DFT results

Crystal  Symmetry  System  Method  Remark  Result  observed
RbSbO3(0001) slab  P6322  -  r2SCAN+rVV10  -  surface energy 0.3 J/m²  -
Al3VO6  P-1  ion: H, by: interstitial, directions: 1  r2SCAN+U (on a learned potential's structures, which DFT didn't relax again where its forces were small, with any size correction from that potential's own relaxations)  -  diffusion barrier of interstitial hydrogen along the most favourable path 0.21 eV  -
NbO2 (niobium(IV) oxide)  I41/a  (110)-oriented surface  r²SCAN  -  surface energy 1.1 J/m²  -
Cu2BeGeS4  I-42m  -  r2SCAN+rVV10  -  theoretical energy band gap 0.7 eV  -
Y3Cu2Al9  Immm  -  r²SCAN  -  net magnetization 0.0 Bohr magnetons per atom  -
Hf7Se12S2  P-3  -  a learned potential, on slabs that it relaxed and DFT didn't  -  weighted surface energy ⟨γ⟩ from the Wulff construction (slabs optimised with an ML potential, not with DFT) 0.28 J/m²; surface area share of the dominant form in the equilibrium morphology (slabs relaxed by ML potential, not DFT) 75 %; equilibrium crystal shape (ECS) flatness (slabs relaxed by ML potential, not DFT) 5.85; Wulff shape elongation (MLIP-relaxed slabs, no DFT relaxation) 1; sphericity Ψ of the Wulff construction from slabs optimized with a machine-learned interatomic potential and not with DFT 0.58  -
Cs2Ta2Te3S3  C2  -  r2SCAN+rVV10  -  formation energy from the elements -1.0 eV/atom  -
MgZn2O3  Immm  -  HSE  -  theoretical minimum direct band gap 4.30 eV  MgZn2O3 (alloy, P63mc): band gap = 3.99 eV (film, optical transmission)
KW19N30  P-62m  interstitial H  r²SCAN  -  interstitial hydrogen binding energy 1.56 eV; V(host + one H atom) − V(host) -0.1 Å^3; net spin moment change of the simulation cell after inserting one hydrogen atom 0.00 μB  -
corundum-type dicobalt trioxide  -  ion: Cu, by: interstitial, directions: 1  a learned potential (on structures that it relaxed and DFT didn't)  -  copper interstitial migration energy along the most favorable pathway (machine-learning potential) 3.03 eV  -
CsAcO2  P4/nmm  -  r2SCAN+rVV10  -  density ρ 6.29 g cm⁻³; E_hull (compound itself excluded from the hull) 146 meV atom⁻¹; atomisation energy per atom 5.24 eV/atom  -
GdHg8Zn7PSe8S7  R3m  -  r2SCAN+rVV10  -  volume per atom 24 Å3/atom  -
SrCa5Cd2O8  Cmmm  -  r²SCAN  -  formation energy from the elements -2.7 eV/atom  -
SiO2 (silicon(IV) oxide)  P6/mmm  -  r²SCAN  -  electronic part of the relative permittivity at the r²SCAN level 2.04  SiO2 (α-quartz, P3121): electronic permittivity = 2.4
Sc3Zr2B8Bi2  P-6m2  -  r²SCAN  -  net magnetization 0.0 Bohr magnetons per atom  -
K2Sr14Ge3Te9(010) slab  P1  -  r2SCAN+rVV10  may be polar  surface energy 0.6 J/m²  -
In2GaAlP4  P2221  substitutional Si on the P site  the study of a defect (r2SCAN+rVV10, against HSE06's band edges)  -  E_form (mid-gap Fermi level, growth conditions favoring the defect) 0.83 eV  -
Cu3TaSe2S2  Pmn21  -  r²SCAN  -  formation energy from the elements -0.6 eV/atom  -
ZrIrGa2(010) slab  Cmcm  -  r²SCAN  -  surface energy 1.5 J/m²  -
InSn4Sb  R-3m  -  r²SCAN  -  volume per atom 35 Å3/atom  -
In2SnTe  I-42d  -  r2SCAN+rVV10  -  formation energy from the elements -0.2 eV/atom  -
MnAl3As4  P-43m  -  r²SCAN  -  net magnetization 0.5 Bohr magnetons per atom  -
Sr3AlHO4  I4/mcm  -  r2SCAN+rVV10  -  bulk modulus B 96 GPa  -
InAl3Sb4  I-42m  -  DD-r2SCANH with spin-orbit coupling  -  difference between the lowest direct and fundamental band gaps (E_dir − Eg) in DD-r2SCANH 0.19 eV  -